compound	symmetry	system	theory	volume per atom [Å³ per atom]	experiment
tetragonal CaHgCl4	#115	-	PBE+D3(BJ)	25.7	-
trigonal ordered In0.5Ga0.5Sb	#156	at 6 GPa	SevenNet-l3i5 (machine-learned potential)	29.3	-
rhombohedral SnSi13	#146	-	PET-OMAD-S (machine-learned potential)	20.8	-
Al4AsSb3	Cmmm	at 4 GPa	LDA	19.3	-
orthorhombic tridymite (SiO2)	#20	-0.75% uniaxial strain along [100]	non-SCC DFTB (tight binding)	13.8	unstrained SiO2 (C2221): volume = 15.08 Å³/atom (diffraction)
NiAs-type PtSn	P63/mmc	+1% uniaxial strain along [11-20]	GGA-PBEsol	20.2	unstrained PtSn (P63/mmc): volume = 19.91 Å³/atom (diffraction)
tetragonal Ta3W2Cr3N4	#99	at 4 GPa	PET-OMat-S (machine-learned potential)	11.3	-
Cs3BrI2	P4/mmm	-	MACE-MPA-0 (machine-learned potential)	48.0	-
InGa3S4	P3m1	-	rev-vdW-DF2	22.8	-
orthorhombic Li2TiO3	#71	-	SevenNet-l3i5 (machine-learned potential)	8.9	Li2TiO3 (C2/c): volume = 8.86 Å³/atom (diffraction)
perovskite KMgF3	Pm-3m	-	optB88-vdW	12.8	volume = 12.67 Å³/atom (diffraction)
orthorhombic Mn	#69	at 20 GPa	MEAM (force field)	11.1	Mn (I-43m) at ambient pressure: volume = 12.20 Å³/atom (diffraction)